According to an estimate of Ce³⁺'s light (r2SCAN+U ΔSCF and a learned potential's force constants), strontium hafnate (SrHfO3) [R-3, #148] has a Ce(III) luminescence Stokes shift (est.) of 0.33 eV and an estimated PL linewidth of each Ce(III) doublet component at T = 300 K of 236 meV. According to an estimate of Ce³⁺'s light (PBEsol ΔSCF and a learned potential's force constants), Ca3Ga2Si3O12 [Ia-3d, #230] has a Ce(III) luminescence Stokes shift (est.) of 0.21 eV and an estimated PL linewidth of each Ce(III) doublet component at T = 300 K of 195 meV. According to an estimate of Ce³⁺'s light (r2SCAN+U ΔSCF and a learned potential's force constants), gadolinium gallium garnet (Gd3Ga5O12) has a Ce(III) luminescence Stokes shift (est.) of 0.37 eV and an estimated PL linewidth of each Ce(III) doublet component at T = 300 K of 264 meV. According to an estimate of Ce³⁺'s light (r2SCAN+U ΔSCF and a learned potential's force constants), Sr3Al3N5 [P-1, #2] has a Ce(III) luminescence Stokes shift (est.) of 0.34 eV and an estimated PL linewidth of each Ce(III) doublet component at T = 300 K of 237 meV. According to an estimate of Ce³⁺'s light (PBEsol ΔSCF and a learned potential's force constants), LaMg2PN4 [I-42m, #121] has a Ce(III) luminescence Stokes shift (est.) of 0.20 eV and an estimated PL linewidth of each Ce(III) doublet component at T = 300 K of 187 meV. According to an estimate of Ce³⁺'s light (r2SCAN+U ΔSCF and a learned potential's force constants), Gd(OH)S [Pnma, #62] has a Ce(III) luminescence Stokes shift (est.) of 0.41 eV and an estimated PL linewidth of each Ce(III) doublet component at T = 300 K of 271 meV. According to an estimate of Ce³⁺'s light (r2SCAN+U ΔSCF and a learned potential's force constants), Lu2O3 [Ia-3] has a Ce(III) luminescence Stokes shift (est.) of 0.40 eV and an estimated PL linewidth of each Ce(III) doublet component at T = 300 K of 276 meV. According to an estimate of Ce³⁺'s light (r2SCAN+U ΔSCF and a learned potential's force constants), Gd4O4(BO3)Cl [P2_1/c, #14] has a Ce(III) luminescence Stokes shift (est.) of 0.31 eV and an estimated PL linewidth of each Ce(III) doublet component at T = 300 K of 237 meV. According to an estimate of Ce³⁺'s light (PBEsol ΔSCF and a learned potential's force constants), Cs3Sr2H7 [I4/mmm, #139] has a Ce(III) luminescence Stokes shift (est.) of 0.32 eV and an estimated PL linewidth of each Ce(III) doublet component at T = 300 K of 337 meV. According to an estimate of Ce³⁺'s light (r2SCAN+U ΔSCF and a learned potential's force constants), Ba2La3Si3O12F [P6_3/m, #176] has a Ce(III) luminescence Stokes shift (est.) of 0.29 eV and an estimated PL linewidth of each Ce(III) doublet component at T = 300 K of 221 meV. At the an estimate of Ce³⁺'s light (PBEsol ΔSCF and a learned potential's force constants) level, Cs3Sr2F7 [I4/mmm, #139] shows a Ce(III) luminescence Stokes shift (est.) of 0.21 eV and an estimated PL linewidth of each Ce(III) doublet component at T = 300 K of 186 meV. According to an estimate of Ce³⁺'s light (r2SCAN+U ΔSCF and a learned potential's force constants), KLaSiO4 [Pnma] has a Ce(III) luminescence Stokes shift (est.) of 0.60 eV and an estimated PL linewidth of each Ce(III) doublet component at T = 300 K of 327 meV. At the an estimate of Ce³⁺'s light (r2SCAN+U ΔSCF and a learned potential's force constants) level, Sr4Zr3O10 [Pbca, #61] shows a Ce(III) luminescence Stokes shift (est.) of 0.63 eV and an estimated PL linewidth of each Ce(III) doublet component at T = 300 K of 315 meV. According to an estimate of Ce³⁺'s light (r2SCAN+U ΔSCF and a learned potential's force constants), Ba2Ca2(PO4)2(SeO3) [P2_1/c, #14] (site: Ba2) (remark: in a strongly distorted host) has a Ce(III) luminescence Stokes shift (est.) of 0.26 eV and an estimated PL linewidth of each Ce(III) doublet component at T = 300 K of 200 meV. According to an estimate of Ce³⁺'s light (r2SCAN+U ΔSCF and a learned potential's force constants), SrHgSiS4 [Ama2, #40] has a Ce(III) luminescence Stokes shift (est.) of 0.15 eV and an estimated PL linewidth of each Ce(III) doublet component at T = 300 K of 147 meV. At the an estimate of Ce³⁺'s light (r2SCAN+U ΔSCF and a learned potential's force constants) level, Ca3PbSe4 [Pmmm, #47] shows a Ce(III) luminescence Stokes shift (est.) of 0.14 eV and an estimated PL linewidth of each Ce(III) doublet component at T = 300 K of 147 meV.